Simulation summary

| Compound | Space group | Case | experiment | Method | Result |
|---|---|---|---|---|---|
| trigonal InGa3TeSe3 | P3m1 | Ge replacing In, substituted fraction x = 1/4 | - | PBE+D3(BJ) | lattice constant a 3.902 Å; lattice constant c 16.21 Å; avg. dopant–NN distance (4 neighbors) 2.626 Å; volumetric strain based on volume per atom -0.803 % |
| orthorhombic Ba2OI2 | Ibam | - | a = 7.472 Å (single crystal, 173 K, single-crystal X-ray diffraction, on the paper's own axes) | DFT (LDA) | lattice constant a 7.241 Å; lattice constant b 13.72 Å; lattice constant c 6.651 Å |
| rhombohedral SrAg4SbBi | R3m | Mg replacing Ag (next to 9 Ag, 1 Bi, 3 Sb and 1 Sr), substituted fraction x = 1/16 | - | DFT-PBEsol | lattice constant a 4.711 Å; lattice constant c 25.29 Å; avg. dopant–NN distance (14 neighbors) 3.137 Å; volumetric strain based on volume per atom 0.536 % |
| orthorhombic NbW2ReS8 | Pmm2 | - | - | r2SCAN+D3(BJ) | lattice constant a 3.235 Å; lattice constant b 12.00 Å; lattice constant c 5.549 Å |
| anti-CdI2-type Ag2F | - | Na replacing Ag, 5.56% Na-doped | - | DFT (r2SCAN) | lattice constant a 3.008 Å; lattice constant c 5.708 Å; avg. dopant–NN distance (3 neighbors) 2.143 Å; volumetric strain based on volume per atom 0.557 % |
| tetragonal FeCoPd | I4mm | - | - | DFT-PBE | lattice constant a 2.816 Å; lattice constant c 9.852 Å; crystallographic density Dx 9.407 g/cm³; mean nearest-neighbor separation 2.492 Å; smallest interatomic separation 2.401 Å |
| Fe2CoPd | P4/mmm | - | - | DFT-PBE | lattice constant a 2.744 Å; lattice constant c 6.740 Å; crystallographic density Dx 9.063 g/cm³; mean nearest-neighbor separation 2.515 Å; smallest interatomic separation 2.457 Å |
| rhombohedral AlB5N6 | R3 | C replacing N (site 2 of 4), substituted fraction x = 1/24 | - | DFT-PBEsol | lattice constant a 4.595 Å; lattice constant c 13.00 Å; avg. dopant–NN distance (3 neighbors) 1.579 Å; volumetric strain based on volume per atom 0.573 % |
| RuTi | - | (110) film, about 9 Å thick | - | DFT-PBE | lattice constant a 3.080 Å; lattice constant b 4.355 Å; mean nearest-neighbor separation 2.600 Å; thickness t measured between outermost atomic centres 6.518 Å |
| trigonal LiAgF2 | P3m1 | Ni replacing Ag, substituted fraction x = 1/9 | - | DFT-PBE | lattice constant a 3.158 Å; lattice constant c 6.198 Å; avg. dopant–NN distance (4 neighbors) 2.007 Å; volumetric strain based on volume per atom -0.264 % |
| hexagonal ReFeAs | P-62m | - | - | DFT-PBE | lattice constant a 5.914 Å; lattice constant c 3.918 Å |
| monoclinic SiSe2 | C2/c | Br replacing Se, substituted fraction x = 1/24 | - | rev-vdW-DF2 | lattice constant a 11.17 Å; lattice constant b 5.905 Å; lattice constant c 5.904 Å; avg. dopant–NN distance (2 neighbors) 2.519 Å; volumetric strain based on volume per atom -0.407 % |
| monoclinic ordered Ta0.5Nb0.5P | Cm | Te replacing P (site 3 of 6), substituted fraction x = 1/18 | - | DFT (r2SCAN) | lattice constant a 15.28 Å; lattice constant b 3.346 Å; lattice constant c 10.08 Å; avg. dopant–NN distance (6 neighbors) 2.673 Å; volumetric strain based on volume per atom 1.834 % |
| Pd2Ni3 | - | film with its surfaces parallel to the (100) planes, parent-cubic {211} orientation, with a thickness of about 7 Å | - | DFT-PBEsol | lattice constant a 2.625 Å; lattice constant b 6.340 Å; mean nearest-neighbor separation 2.481 Å; thickness t measured between outermost atomic centres 6.353 Å |
| trigonal ZrTe2 | P-3m1 | Ta replacing Zr, 25% Ta-doped, under +1.5% (0001) epitaxial strain | - | PBE+D3(BJ) | lattice constant a 3.934 Å; lattice constant c 6.427 Å; avg. dopant–NN distance (6 neighbors) 2.830 Å; volumetric strain based on volume per atom -0.619 % |
| tetragonal HfNbC2 | P4/mmm | - | - | DFT-PBE | lattice constant a 3.230 Å; lattice constant c 4.545 Å; crystallographic density Dx 10.35 g/cm³; mean nearest-neighbor separation 2.272 Å; smallest interatomic separation 2.272 Å |